1. hexagonal Mg₂Ni, -2% [0001] uniaxial strain: EAM (force field) (remark: doubtful: it relaxed to a cell whose proportions differ from the given one's by over 8%) volume 19.1 Å³/atom; vs experiment: unstrained Mg2Ni (P6222): volume = 17.17 Å³/atom (diffraction)
2. TaNb3Se8 (P2/m), +1.5% uniaxial strain along [100]: DFT (PBEsol) volume 21.4 Å³/atom